Ta2Mo2O11 (R-3m), +2.25% uniaxial strain along [11-20], other dimensions held
functional: DFT-LDA
computed smallest valence-to-conduction band gap at the same k-point: 2.379 eV

gallium(II) sulfide, two-dimensional crystal
functional: DFT (PBEsol)
E_vac − E_CBM: 3.84 eV

SrGaAl2Si (P-3m1, trigonal), ε_[1-100] = +2%, uniaxial
functional: WC
near-Fermi-level density of states (DOS, window half-width ≈ 0.2 eV): 0.325 states/eV per atom

ordered CdS0.5Se0.5 (I212121, orthorhombic)
functional: Stillinger-Weber (force field)
mean atomic volume: 26.2 Å^3/atom

MgSnO2 (P4mm, tetragonal)
functional: DFT-LDA
remark: doubtful: it includes the strain energy of another functional's geometry
formation enthalpy: -2.00 eV per atom

NbVO4 (Cmmm, orthorhombic)
functional: DFT (PBE)
mean atomic volume: 11.2 Å^3/atom

Rb2CaNiF6 (R-3m, rhombohedral)
functional: PBE+U
total magnetic moment per atom: 0.20 μB/atom

WSn2 (P6422, hexagonal)
functional: DFT (PBE)
mean atomic volume: 19.8 Å^3/atom

Hf2TaS5Se (P3m1, trigonal), ε_[1-100] = +3%, uniaxial
functional: PBE+D3(BJ)
average lateral strain: -0.508 %

ordered Na0.5Li0.5Ba3N (P-6m2, hexagonal), (0001) plane strained biaxially by +3%
functional: MACE-MPA-0 (machine-learned potential)
mean atomic volume: 45.6 Å^3/atom

AlB2-type magnesium diboride
functional: revPBE
mean atomic volume: 9.8 Å^3/atom
expt.: volume 9.68 Å³/atom (diffraction)

3C-silicon carbide (F-43m, cubic)
functional: DFT-LDA
aggregate compressional wave velocity VP: 12.18 km s⁻¹
isotropic aggregate VS: 7.679 km s⁻¹
ΘD (elastic): 1160 K
expt.: longitudinal speed of sound 11.2 km/s (cubic), Debye temperature 1200 K (3C, 300 K); SiC (phase not stated): transverse speed of sound 7.6 km/s (macroscopically isotropic)

GeSi2O6 (C222, orthorhombic), ε_[001] = +0.5%, uniaxial
functional: GLLB-SC
computed band gap: 8.15 eV

ordered Ge0.2Si0.8C (I-4, tetragonal)
functional: PET-MAD-S 1.6 (machine-learned potential)
incompressibility: 200 GPa

zirconium tetraiodide (P2/c, monoclinic)
functional: rev-vdW-DF2
mh* (harmonic average over directions): 0.612 m₀

Hf3CN2 (P2/m), +1% biaxial strain in the (100) plane
functional: PET-OMAD-S (machine-learned potential)
E_strained − E_unstrained: 3.564 meV/atom
mean in-plane stress (negative in compression): 4.789 GPa

2H-tungsten diselenide (P63/mmc, hexagonal)
functional: optB88-vdW
min. optical phonon freq. at Γ (imag. as negative): 23.12 cm^-1

rutile vanadium dioxide, under an applied pressure of 2.5 GPa
functional: PET-OMAD-S (machine-learned potential)
mean atomic volume: 9.4 Å^3/atom
expt.: VO2 (P42/mnm) at ambient pressure: volume 9.77 Å³/atom (diffraction)

Fe5Co3Pt2 (R-3m, rhombohedral)
functional: PET-OMat-S (machine-learned potential)
min. optical phonon freq. at Γ (imag. as negative): 63.13 cm^-1

YAl5N6 (C2/m)
functional: TPSS
electron band mass: 0.38 m₀

Zn5S3SeTe (R3m), -3.6% biaxial strain in the (0001) plane, other dimensions held
functional: DFT-LDA
E_strained − E_unstrained: 32.35 meV/atom
mean in-plane stress (negative in compression): -7.426 GPa

ordered Sn0.5Ge0.5Sb2Te4 (C2/m, monoclinic)
functional: MACE-MPA-0 (machine-learned potential)
formation enthalpy: -0.06 eV per atom

Zn4ZrSb2As2 (P4/mmm, tetragonal), (001) plane strained biaxially by +3%
functional: DFT (PBE)
mean atomic volume: 23.9 Å^3/atom

strontium selenogallate (Cccm, orthorhombic), (010) plane strained biaxially by +1.2%
functional: HSE06@PBE
computed band gap: 2.71 eV